Calculated properties

zinc-blende CdSe, uniaxial strain ∥ [001]: -0.8% by rSCAN -> hole mass (harmonic mean over directions) 0.220 m_e, energy relative to the unstrained cell 0.147 meV/atom, uniaxial stress, positive in tension -0.195 GPa [experiment: unstrained CdSe (P63mc): hole mass 0.6 m_e]
B3N2P (I-4m2), on the lattice of B3N2As by LDA (remark: doubtful) -> hole mass (harmonic mean over directions) 0.302 m_e
B1 MgS, -1% isotropic strain within the (001) plane by PBE+D3(BJ) -> hole mass (harmonic mean over directions) 0.508 m_e, energy relative to the unstrained cell 2.130 meV/atom, mean in-plane stress, positive in tension -1.998 GPa
monoclinic Mg₃Se₄Zn (No. 8) by PBE -> hole mass (harmonic mean over directions) 0.453 m_e, energy of mixing from ZnSe and MgSe in the P63mc structure 10.53 meV/atom
zinc-blende InP (F-43m), +1.2% uniaxial strain along [111] by PBE -> hole mass (harmonic mean over directions) 0.086 m_e, energy relative to the unstrained cell 1.188 meV/atom, uniaxial stress, positive in tension 1.205 GPa [experiment: unstrained InP (F-43m): hole mass 0.4 m_e (298 K)]
cubic Li₂O (No. 225) by LDA -> hole mass (harmonic mean over directions) 1.327 m_e, shear modulus (Hill average) 79.46 GPa, Young's modulus (Hill average) 186.1 GPa, elastic constant C11 229.2 GPa, elastic constant C12 26.71 GPa [experiment: Young's modulus 140 GPa (ceramic), C11 202 GPa (300 K, inelastic neutron scattering), C12 21.5 GPa (300 K, inelastic neutron scattering)]
tetragonal AlN₂Sc (No. 115), +1.5% isotropic strain within the (100) plane by PBEsol -> hole mass (harmonic mean over directions) 1.865 m_e, energy relative to the unstrained cell 5.514 meV/atom, mean in-plane stress, positive in tension 4.906 GPa
AlGaP2 (P-4m2) by mBJ -> hole mass (harmonic mean over directions) 0.353 m_e
fluorite-type F₂Sr, under 15 GPa pressure by PBEsol (remark: doubtful) -> hole mass (harmonic mean over directions) 2.875 m_e
tetragonal Al₂InN₃ (No. 119), -4.5% isotropic strain within the (001) plane by GLLB-SC (remark: doubtful) -> hole mass (harmonic mean over directions) 0.556 m_e
tetragonal AuBr₃Cs (No. 139), lattice fixed to that of CsAuI₃ by PBEsol -> hole mass (harmonic mean over directions) 0.430 m_e
vacancy-ordered double perovskite Cl₆Cs₂Te (No. 225) by PBEsol -> hole mass (harmonic mean over directions) 2.071 m_e
trigonal CdO₆P₂ (No. 162) by PBEsol (remark: doubtful) -> hole mass (harmonic mean over directions) 1.357 m_e
wurtzite AlN (P63mc), +2% biaxial strain in the (0001) plane, other dimensions held by LDA -> hole mass (harmonic mean over directions) 0.654 m_e, energy relative to the unstrained cell 12.76 meV/atom, mean in-plane stress, positive in tension 9.661 GPa
rhombohedral CLiNO (No. 160) by r2SCAN (remark: doubtful) -> hole mass (harmonic mean over directions) 1.998 m_e
trigonal BeCdSSe (No. 156) by SCAN -> hole mass (harmonic mean over directions) 0.436 m_e